Compound, Symmetry, System, Method, Result, experiment
YSc2Al2N5, R-3m, -, DFT (PBEsol), hole conductivity effective mass (directional harmonic mean) 0.434 mₑ, -
orthorhombic W₂VCrN₄, "Pmm2, orthorhombic", uniaxially strained by +2% along [100], MACE-MPA-0 (machine-learned potential), volume per atom 9 Å3/atom, -
tetragonal PbTiO3, P4mm, -, DFT (PBEsol), unit-cell parameter a 3.876 Å; lattice constant c 4.187 Å; density 8.001 g/cc; ⟨d_NN⟩ 1.999 Å; smallest separation between any lead atom and another atom 2.509 Å, "a = 3.89, c = 4.13 Å (tetragonal perovskite, 300 K, diffraction), density = 7.9 g/cm³ (single crystal)"
A15 Zr3Au, Pm-3n, +2% biaxial strain in the (110) plane, PET-OMat-S (machine-learned potential), volume per atom 22 Å3/atom, unstrained Zr3Au (Pm-3n): volume = 20.64 Å³/atom (diffraction)
HfSn₂S₅Se, -, "nanosheet, strained +1.2% along both in-plane axes", PET-OMat-S (machine-learned potential), ΔE vs. the undeformed cell 2.778 meV per atom; mean in-plane 2D stress (positive = tensile) 0.909 N/m, -
Sn3C2Ge, I-4m2, -1% uniaxial strain along [110], DFT (PBE), volume per atom 21 Å3/atom, -
rhombohedral nickel dioxide, "R3̄m, rhombohedral", -, DFT-LDA, theoretical band gap 0.8 eV, -
KSr2AsI2, P-6m2, -, DFT (PBEsol), density 4.060 g/cc; ⟨d_NN⟩ 3.281 Å; unit-cell parameter a 4.495 Å; lattice constant c 12.70 Å; mean K-site bond distance (CN = 6) 3.462 Å, -
trigonal WMoS₃Se, "P3m1, trigonal", -, PBE+D3(BJ), volume per atom 18 Å3/atom, -
Fe7Co, C2/m, +1.5% uniaxial strain along [001], EAM (force field), volume per atom 12 Å3/atom, -
hexagonal Zn₃PbTe₄, "P6₃mc, hexagonal", -, MACE-MPA-0 (machine-learned potential), C11 27.66 GPa; C12 32.48 GPa; C13 26.98 GPa; C33 45.33 GPa; C44 -10.24 GPa, -
orthorhombic Pb₃CdSn₂Te₆, "Amm2, orthorhombic", -, DFT (PBE), volume per atom 33 Å3/atom, -
monoclinic In₇AlP₆As₂, "Pm, monoclinic", -, MACE-MPA-0+D3(BJ) (machine-learned potential), G_VRH 27.10 GPa; Young's modulus (Voigt–Reuss–Hill average) 72.18 GPa, -
chalcopyrite magnesium silicon arsenide, -, -, DFT (PBEsol), minimum optical phonon frequency ω_min at the Γ point (imaginary modes negative) 71.01 cm-1, -
orthorhombic disilicon dinitride oxide, "Cmc2₁, orthorhombic", "+3% (010) biaxial strain, out-of-plane dimension fixed", DFT (PBEsol), theoretical min. direct gap 4.226 eV, -
monoclinic CdHgCl₄, "C2/m, monoclinic", -, PBE+D3(BJ), bulk elastic modulus 21 GPa, -